Simulation summary

compound, symmetry, theory, result, measured
BiSbSeS2, R3m, DD-r²SCANH with spin-orbit coupling, energy by which the lowest direct gap exceeds the band gap with the DD-r2SCANH functional 0.00 eV, -
Li1 O8 Tb1 W2, P1, r2SCAN, ΔHf -2.74 eV per atom, -
As4 Hg3 O12, P3̄1m, r2SCAN, theoretical band gap Eg 1.68 eV, -
AsTeI, C2/m, r²SCAN+D4, ΔHf -0.12 eV per atom, -
Bi1 C1 Hf2, P6₃/mmc, PBEsol, "e-ph-limited resistivity at 300 K, minimised over current direction 11.80 μΩ·cm; ratio of the largest to the smallest principal resistivity 3.00; Ziman resistivity ρe-ph at T = 77 K 2.85 μΩ·cm; phonon-limited (1/ρ)(dρ/dT) at T = 300 K 0.37 % per K; electron momentum relaxation time at 300 K (Drude model) 9.7 fs; ħω_p (PBEsol) 5.77 eV", -
Li2 P1 Pt1, R3̄m, r2SCAN, cell volume per atom 14.8 A^3/atom, -
M-fergusonite TbNbO₄, -, "PBEsol, Reuss's bound at 300 K", Reuss-averaged bulk modulus at 300 K (PBEsol) 145.4 GPa, -
GaAl3N4, Pm, HSE06, theoretical band gap Eg 4.95 eV, "Al0.75Ga0.25N (alloy, wurtzite, P63mc): band gap 5.25 eV (film, 300 K, deep-UV photoluminescence)"
Bi1 Pt2 Sb1, P6̄m2, "a learned potential, harmonic, on a structure that the potential relaxed and DFT didn't", "frequency of the softest zone-centre optic mode with a machine-learning interatomic potential (negative when imaginary) 63 cm^-1; highest Γ-point phonon frequency without LO-TO splitting (machine-learning potential) 182 cm^-1; MLIP-predicted frequency of the softest cell-doubling mode (negative for an unstable mode) 27 cm^-1; frequency of the most unstable phonon mode with a machine-learned interatomic potential (negative, or 0 if all modes are stable) 0 cm^-1; upper limit of the phonon spectrum predicted by an ML potential 193 cm^-1; first moment of the normalised phonon DOS from a machine-learned potential 99 cm^-1", -
Lu1 Nb1 O6 Ti1, Cm, HSE06, theoretical Eg (direct) 5.07 eV, -
Al5 N24 Zr19, P3m1, "r²SCAN, from the optical spectrum", ħω_p (Drude) 4.60 eV, -
CuF2, Pbca, "a learned potential, Reuss's bound at 300 K, on a structure that the potential relaxed and DFT didn't", Reuss-averaged bulk modulus BR at 300 K (ML potential) 51.2 GPa, -
Si5B2O13, C2, r²SCAN+rVV10, cell volume per atom 13.8 A^3/atom, -
Al1 B4 Mn4, Immm, r2SCAN, ΔHf -0.40 eV per atom, -
Ti3O4F4, Cmmm, r2SCAN, ΔHf -3.44 eV per atom, -
C1 Cs1 N1 O1, Ima2, r2SCAN, density ρ 3.40 g/cm³; energy above the lowest-energy combination of other phases -21 meV per atom; energy of cohesion 5.07 eV per atom, -